DFT results

With HSE06@PBE, we obtain for InGaAl2SbAs3 (space group Amm2) a calculated band gap of 1.1 eV.

With PBE0+D3(BJ), we obtain for Sr₂ZrTiO₆ (space group Pmm2) a calculated band gap of 4.9 eV.

In experiments on CdTe (P63mc), the band gap is 1.47 eV (film, UV-Vis absorption). Calculations on wurtzite CdTe (space group P6₃mc) (at a pressure of 0.5 GPa) with mBJ yield a calculated band gap of 1.9 eV.

With HSE06, we obtain for In₂AlP₂Sb (space group Imm2) a calculated band gap of 1.0 eV.

When unstrained AlN (wurtzite, P63mc) is measured, the band gap is 6.2 eV (300 K, direct). Calculations on AlN (applied [0001]–[112̄0] shear of +1.2%) with r2SCAN yield a calculated band gap of 4.9 eV.

Measurements on MgTa2O6 (P42/mnm) find an optical gap of 4.28 eV (at an unstated temperature, from the absorption edge in transmission, on a single crystal). With HSE06@PBE, we obtain for trirutile-type MgTa₂O₆ (at a pressure of 8 GPa) a calculated band gap of 4.9 eV.

With PBE, we obtain for ScAlO₃ (space group I4/mcm) (at a pressure of 3 GPa) a calculated band gap of 2.7 eV.

With PBEsol, we obtain for Cd₃Mn₂Te₅ (space group R3̄m) (AFM stacking of FM (101̄0) layers) a calculated band gap of 0.0 eV.

Calculations on a sheet of In3Al2GaSe6 (+1.5% biaxial strain in its plane) with PBEsol yield a calculated band gap of 1.6 eV.

With AM05, we obtain for ZrNbN₂ (space group P4/mmm) (+1.2% equibiaxial strain in (001)) a calculated band gap of 0.0 eV.

With HSE06, we obtain for InGaS₂ (space group P3̄m1) a calculated band gap of 1.9 eV.

Calculations on HfSi₃O₈ (space group C2/m) with PBEsol yield a calculated band gap of 3.3 eV.

Measurements on GaS (phase not stated) find a band gap of 2.5 eV (indirect, bulk). Calculations on GaS (space group Fm3̄m) with r2SCAN+D4 yield a calculated band gap of 0.0 eV.

Experiment gives unstrained Ti2O3 (corundum, R-3c) a band gap of 0.1 eV (earlier experiment). Calculations on Th2S3-type Ti₂O₃ (+3% equibiaxial strain in (001)) with GFN1-xTB (tight binding) yield a calculated band gap of 0.0 eV.

Calculations on HfMoO₅ (space group C2/m) (-2.4% strain along the [100] axis, no transverse cell relaxation) with PBE yield a calculated band gap of 1.8 eV.

As measured, unstrained NaF (Fm-3m) has a band gap of 11.0 eV. With GW (G0W0 from PBE), we obtain for villiaumite (NaF) (-1% equibiaxial strain in (111)) a calculated band gap of 10.5 eV.

In the lab, HfO2 (phase not stated) at ambient pressure shows a band gap of 5.9 eV. Calculations on cubic HfO2 (space group Fm-3m) (at 6 GPa) with HSE06@PBE yield a calculated band gap of 5.7 eV.

Calculations on Al2AsSb (space group P-4m2) (-2% uniaxial strain along [100]) with PBEsol yield a calculated band gap of 0.5 eV.

Experiment gives ZnO (P63mc) a band gap of 3.44 eV (0 K). With PBE0, we obtain for ZnO a calculated band gap of 3.1 eV.

Calculations on HfZr₂TiO₈ (space group Cm) (at a pressure of 12 GPa) with PW91 yield a calculated band gap of 2.9 eV.

Calculations on Al₃As₂Sb (space group I4̄m2) with B3LYP yield a calculated band gap of 2.5 eV.

Calculations on GeSb2Se2Te2 (space group R-3m) (-3% biaxial strain in the (0001) plane) with PBEsol yield a calculated band gap of 0.0 eV.

With revPBE, we obtain for TaNbVN₃ (space group P3m1) (at a pressure of 6 GPa) a calculated band gap of 0.0 eV.

In experiments on GaSe (P63/mmc), the band gap is 2.0 eV. With BLYP+D3, we obtain for beta-GaSe (space group P6₃/mmc) a calculated band gap of 0.2 eV.

With MS2, we obtain for TiW₄ (space group Fmmm) a calculated band gap of 0.0 eV.

With MS2, we obtain for HgZnSe2 (space group P3m1) (+2% uniaxial strain along [0001]) (remark: doubtful: so small a gap may close between the k-points) a calculated band gap of 0.0 eV.

Calculations on Pb₂ZrSnO₆ (space group Amm2) (-2% equibiaxial strain in (100)) with LDA yield a calculated band gap of 2.5 eV.

Calculations on ScGe₂SbTe₅ (space group P3m1) (+1% equibiaxial strain in (0001)) with PBE yield a calculated band gap of 0.4 eV.

With r2SCAN, we obtain for SnGeSeTe (space group P4mm) (+3% strain along the [100] axis, no transverse cell relaxation) a calculated band gap of 0.0 eV.

With PBEsol, we obtain for an ultrathin sheet of PbSe (+0.5% in-plane uniaxial strain perpendicular to the shortest lattice vector) a calculated band gap of 1.1 eV.

With TPSS, we obtain for W3Mo5N8 (space group Cm) a calculated band gap of 0.0 eV.

With PBEsol, we obtain for BaNi2GeAs (space group C2/m) a calculated band gap of 0.0 eV.